Computed values

| formula | symmetry | system | observed | functional | remark | result |
|---|---|---|---|---|---|---|
| goethite (HFeO2) | - | -0.75% biaxial strain in the (001) plane | unstrained HFeO2 (goethite, Pnma): ordered moment = 3.8 μB (for Fe) | DFT-PBE | not the ground state | largest local spin magnetic moment μ_spin 3.453 Bohr magnetons; ⟨σ_∥⟩ (tension positive) -1.255 GPa |
| fcc Ir | No. 225 | - | - | DFT-PBE | - | mean density of states in a window of roughly ±0.2 eV centred on E_F 0.926 states/eV per atom; avg. Fermi velocity v_F 7.824 10⁵ m/s |
| Ca4Bi2O | I4/mmm | -1.5% uniaxial strain along [001] | unstrained Ca4Bi2O (I4/mmm): a = 4.719 Å | DFT-PBEsol | - | unit-cell edge length a 4.714 Å; unit cell dimension c 16.12 Å; volumetric mass density 5.511 g/cm^3; average distance from each atom to its closest neighbor 2.662 Å; d_min(Bi–first shell) 3.172 Å; longest center-to-vertex distance in the Bi coordination polyhedron 3.350 Å |
| P2S3 | No. 12 | - | P2S3 (phase not stated): formation enthalpy = -19.2 kcal/mol (relative to white phosphorus) | DFT-PBE | doubtful: it includes the strain energy of another functional's geometry | formation energy from the elements 0.01 eV atom⁻¹ |
| ZnCaO2 | No. 156 | - | - | DFT-PBEsol | - | V/N 14.4 Å³ per atom |
| Li5TiNAs2 | P4/mmm | - | - | DFT (r2SCAN) | doubtful: it includes the strain energy of another functional's geometry | formation energy from the elements -0.84 eV atom⁻¹ |
| Fe7Co | P-6m2 | - | - | MACE-MPA-0 (machine-learned potential) | - | G_H 29.40 GPa; VRH Young's modulus 68.38 GPa; stiffness matrix element C11 101.1 GPa; stiffness matrix element C12 71.39 GPa; stiffness matrix element C13 -36.59 GPa; stiffness matrix element C33 120.0 GPa |
| Li2NaCsCl6 | No. 123 | at 4.5 GPa | - | vdW-DF2 | - | V/N 22.4 Å³ per atom |
| BiAgAu2 | No. 187 | on the lattice of Au2AgSn | - | DFT-PBE | - | mean density of states in a window of roughly ±0.2 eV centred on E_F 0.395 states/eV per atom; avg. Fermi velocity v_F 8.852 10⁵ m/s |
| ZrWSe4 | No. 156 | - | - | r2SCAN+rVV10 | - | V/N 23.2 Å³ per atom |
| Pb2NaSe6I | No. 225 | - | - | SevenNet-0 (machine-learned potential) | without LO-TO splitting | ω_max(Γ) 249 cm-1 |
| Al7Ni | No. 12 | -1.5% biaxial strain in the (001) plane | - | MACE-MPA-0 (machine-learned potential) | - | V/N 15.1 Å³ per atom |